DFT results

Ga8Se7S (P3m1) was studied in PBE+D3(BJ), where its volume equals 24.0 Å^3/atom.
When SiC (P3m1) at ambient pressure is measured, the volume is 10.35 Å³/atom (diffraction). Within PBEsol, 14H-SiC (at 2.5 GPa) is found to have a volume of 10.2 Å^3/atom.
As measured, Ni4B3 (C2/c) has a volume of 8.52 Å³/atom (diffraction). Within r2SCAN, m-Ni4B3 is found to have a volume of 8.3 Å^3/atom.
Mg3ZnO4 (P4/mmm) (-3% uniaxial strain along [001]) was studied in LDA, where its volume equals 9.0 Å^3/atom.
Within PBEsol, Ga3AlAs4 (Pm) (+2% biaxial strain in the (001) plane) is found to have a volume of 23.7 Å^3/atom.
InAlP2 (P3m1) (-0.5% biaxial strain in the (0001) plane) was studied in GFN1-xTB (tight binding), where its volume equals 23.8 Å^3/atom.
Experiment gives InN (P63mc) a volume of 15.39 Å³/atom (diffraction). Within r2SCAN, rock-salt InN is found to have a volume of 12.7 Å^3/atom.
In4AsN3 (P-43m) was studied in PBEsol, where its volume equals 18.2 Å^3/atom.
Within LDA, WRe (Pm-3m) is found to have a volume of 15.0 Å^3/atom.
SrTaNb2O6 (Amm2) (-1% biaxial strain in the (100) plane) was studied in r2SCAN, where its volume equals 12.6 Å^3/atom.
Within SevenNet-l3i5 (machine-learned potential), HgZnSe2 (P3m1) (at 1 GPa) is found to have a volume of 26.6 Å^3/atom.
ZrTa8AlC6 (P-6m2) (-0.8% biaxial strain in the (0001) plane) was studied in SevenNet-l3i5 (machine-learned potential), where its volume equals 13.3 Å^3/atom.
Within PET-OMat-S (machine-learned potential), CoNi2Cu2 (R3m) (at 15 GPa) is found to have a volume of 10.4 Å^3/atom.
Within PET-OMat-S (machine-learned potential), Co4Ni3Cu (Pmmm) (-3% uniaxial strain along [010]) is found to have a volume of 10.9 Å^3/atom.
PtCd (R-3m) was studied in PBEsol, where its volume equals 16.7 Å^3/atom.
Within MACE-MPA-0+D3(BJ) (machine-learned potential), ZrSSe (P3m1) is found to have a volume of 23.4 Å^3/atom.
Experiment gives KLuS2 (R-3m) a volume of 24.61 Å³/atom (301 K, diffraction). Within WC, KLuS2 (R-3m) is found to have a volume of 24.0 Å^3/atom.
VPtSi (F-43m) was studied in PBEsol, where its volume equals 16.0 Å^3/atom.
Pb2NbTiO6 (I4mm) was studied in LDA (remark: doubtful), where its volume equals 12.4 Å^3/atom.
Within PBEsol, La2VMoN4 (P-6m2) (+2% biaxial strain in the (0001) plane) is found to have a volume of 12.4 Å^3/atom.
Within GFN1-xTB (tight binding), In2PAs (P-4m2) is found to have a volume of 27.2 Å^3/atom.
CsCl-type SiCo (Pm-3m) was studied in PBEsol, where its volume equals 10.4 Å^3/atom.
GaAlAsSb (P3m1) (at 1.5 GPa) was studied in PBE, where its volume equals 26.2 Å^3/atom.
Measurements on CsCl (Fm-3m) at ambient pressure find a volume of 43.24 Å³/atom (diffraction). rock-salt CsCl (Fm-3m) (at 3 GPa) was studied in PBE, where its volume equals 38.2 Å^3/atom.